Calculated properties

## Ga3AlN2P2 (Cm)
PET-MAD-S 1.6+D3(BJ) (machine-learned potential) results
lowest zone-center optical phonon frequency (negative if imaginary): 112.0 1/cm

## AlGa5P6 (P1, #1), neutral Cu in an interstitial position, 24-atom cell, chemical potentials of the pure elements
PBE results
energy of formation: 1.93 eV

## WC-type niobium nitride (P-6m2, #187), Ta replacing Nb, 12.5% Ta substitution
optB88-vdW results
electronic density of states near the Fermi level (within about 0.4 eV): 0.118 states/eV per atom

## ordered Hf0.5Ti0.5Si2 (Amm2, #38), neutral Ti-on-Si antisite defect (site 3 of 4), 30-atom cell, chemical potentials of the pure elements
SevenNet-l3i5 (machine-learned potential) results
energy of formation: 0.44 eV

## tantalum arsenide (I41md, #109)
HSE06 results
remark: doubtful: the step to a band edge, which was taken from another method's bands, may not hold here
calculated band gap: 0.00 eV

## AlAs6Ga3In2 (Cm, #8)
MACE-MPA-0+D3(BJ) (machine-learned potential) results
highest zone-center phonon frequency of the computed cell: 353.4 1/cm
ΔH_mix relative to InGaAs2 (R3m) and AlGaAs2 (R3m): 1.084 meV/atom

## Ti2CN (P4/mmm), P substituting for C, 1 in 8
PBEsol results
electronic density of states near the Fermi level (within about 0.4 eV): 0.332 states/eV per atom

## zinc-blende SiGe (F-43m)
PBEsol results
a-axis length: 5.539 angstrom
theoretical density: 3.936 g/cm^3
average distance from each atom to its closest neighbor: 2.399 angstrom
smallest separation between two non-hydrogen atoms: 2.399 angstrom

## AuInSn (R-3m, #166), (0001) surface, film thickness 15.3 Å
r²SCAN results
work function φ: 4.27 eV

## Al5As6Ga (Pmm2, #25), Si replacing As (site 2 of 4), substituted fraction x = 1/12
revPBE+D3(BJ) results
ΔE_sub: 1.83 eV

## B20 nickel monosilicide (P213, #198), Ir replacing Ni, substituted fraction x = 1/16
r²SCAN results
ΔE_sub: -0.48 eV

## rock-salt InN (Fm-3m)
r2SCAN+D3(BJ) results
calculated band gap: 0.48 eV
measured: InN (P63mc): band gap 0.7 eV (300 K, direct)

## AsIn4N3 (P-43m, #215)
SCAN results
remark: doubtful: it includes the strain energy of another functional's geometry
ΔH_mix relative to InAs (F-43m) and InN (F-43m): 186.4 meV/atom

## Al2NP (P3m1, #156)
SevenNet-0 (machine-learned potential) results
volume per atom: 14.9 Å3/atom

## BiCaHg (F-43m, #216)
PBEsol results
electronic density of states near the Fermi level (within about 0.4 eV): 0.563 states/eV per atom

## BaCa2F6 (Immm, #71)
HSE06@PBE results
calculated band gap: 8.77 eV

## MoS4Se2W2, 2D sheet
PW91 results
remark: doubtful
E_vac − E_VBM: 5.88 eV

## hafnium oxide (C2/m, #12)
MACE-MPA-0 (machine-learned potential) results
formation energy: -3.69 eV per atom
measured: HfO2 (phase not stated): formation enthalpy -1114 kJ/mol (298 K)

## CoScSi (Fmmm, #69)
PBE results
theoretical density: 4.977 g/cm^3
average distance from each atom to its closest neighbor: 2.485 angstrom
a-axis length: 5.178 angstrom
cell parameter along the b axis: 7.560 angstrom
cell length c: 8.999 angstrom
avg. distance from Si to its 4 NNs: 2.406 angstrom

## Mg2HgS2Se (P3m1), Sb substituting for Se, 1 in 4
PBEsol+D3 results
remark: doubtful: the moment doesn't fit the electron count, so bands are partly filled on this k-mesh
net magnetic moment of the simulation cell (spin only): 0.539 μ_B
maximum atom-resolved spin moment: 0.096 μ_B

## SiO2 (I-4), (110) surface, 6.3 Å film
r²SCAN results
calculated minimum vertical band gap: 3.997 eV
measured: bulk SiO2 (P42/mnm): optical gap 8.75 eV (single crystal, 290 K, optical absorption threshold)

## HgPtSn (F-43m, #216), (110) surface, film thickness 11.3 Å
PBEsol results
surface energy γ: 0.84 J/m2

## HfO8Ti2Zr (Pm, #6)
PBE results
a-axis length: 6.274 angstrom
cell parameter along the b axis: 3.932 angstrom
cell length c: 9.334 angstrom

## ordered W0.5Mo0.5N (Imm2, #44), (100) surface, film thickness 8.6 Å
r²SCAN results
remark: doubtful: it includes the strain energy of another functional's geometry
surface energy γ: 1.96 J/m2

## Al4Ga2Se3Te3, 2D sheet
LDA results
remark: doubtful
conduction band minimum below the vacuum level: 3.58 eV

## Al4Cu3LiO8 (C2, #5), Zn replacing Al (site 1 of 3), substituted fraction x = 1/8
r²SCAN results
calculated maximum gap around the Fermi energy: 1.351 eV
calculated E_LUMO − E_HOMO: 0.000 eV

## As3In6PSb2 (Cm, #8)
PBEsol results
a-axis length: 5.868 angstrom
cell parameter along the b axis: 5.770 angstrom
cell length c: 17.21 angstrom

## ordered Ge0.8125Si0.1875 (Cm, #8), neutral Si vacancy (site 3 of 3), supercell size: 32 atoms
GFN1-xTB (tight binding) results
calculated E_LUMO − E_HOMO: 0.000 eV

## D0a NbNi3, (100) surface, film thickness 8.4 Å
PBEsol results
electronic density of states near the Fermi level (within about 0.2 eV): 0.720 states/eV per atom

## SSeW (P-3m1, #164), 2D sheet, 4L
LDA results
conduction band minimum below the vacuum level: 3.88 eV

## CdO (F-43m), neutral Cd vacancy, 32-atom cell
PBEsol results
remark: doubtful: the moment doesn't fit the electron count, so bands are partly filled on this k-mesh
net magnetic moment of the simulation cell (spin only): 1.767 μ_B
maximum atom-resolved spin moment: 0.212 μ_B

## HfPtSSe3 (Pm, #6)
HSEsol results
calculated minimum vertical band gap: 1.099 eV